MS2 run on skutterudite cobalt triarsenide (Im-3, #204) finished: K0 = 122 GPa; vs lab value: bulk modulus = 101 GPa (skutterudite)
SCAN run on zinc-blende mercury telluride finished: K0 = 42 GPa; vs lab value: bulk modulus = 45.5 GPa
HSE06+D3 run on hexagonal zinc sulfide finished: K0 = 82 GPa; vs lab value: bulk modulus = 80 GPa (energy-dispersive x-ray diffraction in a diamond anvil cell)
OFR2 run on cobalt triantimonide skutterudite finished: K0 = 96 GPa; vs lab value: bulk modulus = 84 GPa (skutterudite)